First-principles data

PbBi2HfO6 (space group R3); LDA; computed Eg^dir 2.274 eV
ordered Hf₀.₅Zr₀.₅SiO₄ (space group I-4m2, #119), -2.4% [100] uniaxial strain, lateral dimensions fixed; PBE; computed Eg^dir 5.123 eV
ordered InSe₀.₇₅S₀.₂₅ (space group P3m1, #156); r²SCAN; computed Eg^dir 0.807 eV
Al₂GaAs₃ (space group P3m1, #156), under biaxial strain of +1.5% in the (0001) plane; PBE; computed Eg^dir 0.848 eV
indium(I) bromide, 2D form; LDA; computed Eg^dir 2.160 eV
ordered Hf₀.₂₅Zr₀.₇₅Se₂ (space group P-3m1, #164), under biaxial strain of +1.6% in the (0001) plane; HSE06+D3(BJ)-ATM (remark: doubtful: the step to a band edge, which was taken from another method's bands, may not hold here); computed Eg^dir 0.879 eV
ordered Hf₀.₇₅Ti₀.₂₅O₂ (space group P-43m, #215); r²SCAN; computed Eg^dir 3.980 eV
SnGe3Te4 (space group C2/m), -1.2% uniaxial strain along [100]; PBE0 (remark: doubtful: the k-points may have missed a band edge, or a crossing of bands); computed Eg^dir 0.509 eV
PbSn₇O₈ (space group Cm, #8); rev-vdW-DF2; computed Eg^dir 1.280 eV
ordered Hf₀.₅Zr₀.₅O₂ (space group P-4m2, #115), -3% [001] uniaxial strain; HSE06@PBE; computed Eg^dir 6.040 eV
Ti₂AuScO₆ (space group I-42m, #121); PBE+U; computed Eg^dir 1.146 eV
naquite (iron monosilicide); HSE06 (remark: doubtful: the step to a band edge, which was taken from another method's bands, may not hold here); computed Eg^dir 1.433 eV [experiment: smallest direct gap 0.07 eV (cubic FeSi (B20), single crystal, 7 K, spectroscopic ellipsometry)]